Calculated properties

When GaInAsP (space group No. 24) is calculated with DFT-HSE06, the computed E_g is 1.29 eV.

We ran DFT-PBE on a (110) film of NiAl (about 12 Å thick, with Cu for the outermost Al) and found that its computed E_g is 0.00 eV.

When an isolated sheet of Sb2Se3 (space group No. 62) (2 monolayers) is calculated with HSE06@PBE, the computed E_g is 1.21 eV. In experiments on bulk Sb2Se3 (orthorhombic, Pnma), the band gap is 1.2 eV (0 K, approximate).

When WBaO4(110) surface (space group No. 141) (film 8.5 angstroms in thickness) is calculated with HSE06@PBE, the computed E_g is 6.09 eV.

When α-B6O is calculated with DFT-HSE06, the computed E_g is 2.80 eV.

When the (110) surface of Na2Mg2SbAs (space group Pmma) (9.0 Å film) is calculated with DFT-PBE, the computed E_g is 0.91 eV.

We ran HSEsol on MgCd2Zn3O6 (space group Cm) and found that its computed E_g is 1.99 eV.

When WZ AlAs(11-20) surface (film 12.0 angstroms in thickness) is calculated with PW91, the computed E_g is 1.56 eV. In experiments on bulk AlAs (zincblende, F-43m), the band gap is 2.15 eV (298 K).

We ran DFT (LDA) on high-temperature Ir2LaSi2 and found that its computed E_g is 0.00 eV. In the lab, Ir2LaSi2 (P4/nmm) shows a band gap of 0 eV (a metal, no gap).

When ZnGeO3 ilmenite is calculated with r2SCAN+D3(BJ), the computed E_g is 3.27 eV.

We ran DFT-HSE06 on SnSiC2 (space group No. 115) and found that its computed E_g is 2.04 eV.

When Ni2GeSi (space group Pmm2) is calculated with vdW-DF-cx, the computed E_g is 0.00 eV.